Simulation summary

EAM (force field) predicts that TiMoAl6 (C2/m) (remark: doubtful: it relaxed to a cell whose proportions differ from the given one's by over 8%) has a minimum optical phonon frequency ω_min at the Γ point (imaginary modes negative) of 76.03 cm⁻¹. DFT (PBE) gives NbCr3Ni2C (#227) a volume per atom of 11.7 Å³/atom. HSE06@PBE predicts that an ultrathin sheet of SnSb2Te4 (ε_biax = +1% in plane) has an ionization potential of 4.90 eV. DFT (PBE) predicts that NbW6 (#69) (-0.5% axial strain in the [001] direction) has a volume per atom of 16.4 Å³/atom. HSE06@PBE gives an ultrathin sheet of InSb3S6 (remark: doubtful) an EA of 4.50 eV. As measured, LiF (Fm-3m) has a band gap of 14.2 eV (bulk). GW (G0W0@PBE) predicts that wurtzite LiF (#186) has a theoretical electronic band gap of 12.01 eV. SevenNet-l3i5 (machine-learned potential) gives Pb3Si2C (#119) a Hill shear modulus of 17.17 GPa, a VRH-averaged elastic modulus E of 47.17 GPa, an elastic stiffness constant C11 of 85.84 GPa, an elastic stiffness constant C12 of 46.74 GPa, an elastic stiffness constant C13 of 51.94 GPa and an elastic stiffness constant C33 of 85.21 GPa. Experiment gives GaTe (monoclinic, C2/m) a density of 5.44 g/cm³. PBE+D3(BJ) predicts that GaTe (P63mc) has a mass density of 5.471 g cm⁻³, an avg. NN distance rNN of 2.560 angstrom, a lattice parameter a of 4.081 angstrom, a unit-cell edge length c of 33.21 angstrom and a mean Te-site bond distance (CN = 3) of 2.679 angstrom. rVV10 gives SiSCl2 (C2/m) a mean distance between the Cl site and its first-shell neighbors of 2.245 angstrom. DFT (PBE) gives Zn2As3I (#15) (-1.5% axial strain in the [010] direction) a longest As–X distance (X = first-shell neighbor) of 2.562 angstrom and a strain averaged over the two transverse directions of 0.423 %. In the lab, CdSe (P63mc) shows a shear modulus of 15.3 GPa and a Young's modulus of 50 GPa. PBE+D3 gives rocksalt CdSe an average vF of 4.186 10⁵ m/s, a Hill shear modulus of 33.56 GPa, a VRH-averaged elastic modulus E of 86.73 GPa, an elastic stiffness constant C11 of 125.8 GPa, an elastic stiffness constant C12 of 41.42 GPa and an elastic stiffness constant C44 of 28.79 GPa. DFT (PBEsol) predicts that Ni5AuSn2 (Amm2) (-1.5% uniaxial strain along [010]) has a strain averaged over the two transverse directions of 0.548 %. Measurements on Ge (P63/mmc) find a = 3.986, c = 6.577 Å (nanostructure, synchrotron X-ray diffraction). Measurements on unstrained Ge (Fd-3m) find a density of 5.36 g/cm³ (298 K). DFT (PBEsol) predicts that hexagonal-diamond Ge (+1% axial strain in the [11-20] direction) has a lattice parameter a of 4.009 angstrom, a unit-cell edge length c of 6.596 angstrom, a mass density of 5.222 g cm⁻³, an avg. NN distance rNN of 2.459 angstrom, a distance from germanium to the closest atom in its first coordination shell of 2.459 angstrom and a longest Ge–X distance (X = first-shell neighbor) of 2.474 angstrom. PW91 gives ordered Hf0.5Zr0.5Se2 (#115) a ΔHf of -1.08 eV/atom. RPBE predicts that an ultrathin sheet of MoS2 has a CBM effective mass of 0.46 m_0. DFT (PBE) gives Co6Al2C (#123) a volume per atom of 10.7 Å³/atom.